Computed values

Task: estimate the GGA-PBEsol result for chromatite (calcium chromate).
Answer: volume 13.5 Å³ per atom
Experimentally, it has a volume of 13.89 Å³/atom (diffraction).

Task: estimate the GGA-PBEsol result for ZnHgTi2O6 (#146).
Answer: volume 11.1 Å³ per atom

Q: What does r2SCAN meta-GGA give for RbLaIn2I6 (R3)?
A: The volume is 50.2 Å³ per atom.

Task: estimate the GGA-PBEsol result for Rb2ZrCl6 (R-3).
Answer: volume 28.8 Å³ per atom
When Rb2ZrCl6 (Fm-3m) is measured, the volume is 29.29 Å³/atom (diffraction).

Q: What does GGA-PBEsol give for NaFeS2 (#12) (remark: not the ground state; doubtful)?
A: The volume is 18.3 Å³ per atom.
Experiment gives NaFeS2 (I222) a volume of 22.84 Å³/atom (diffraction).

Task: estimate the HSE06 hybrid DFT result for YZrLi2 (#225).
Answer: volume 22.2 Å³ per atom

Task: estimate the DFT-LDA result for Y2LaInO (#123).
Answer: volume 21.9 Å³ per atom

Task: estimate the r2SCAN meta-GGA result for thallium bismuth telluride (TlBiTe2) (#160).
Answer: volume 36.2 Å³ per atom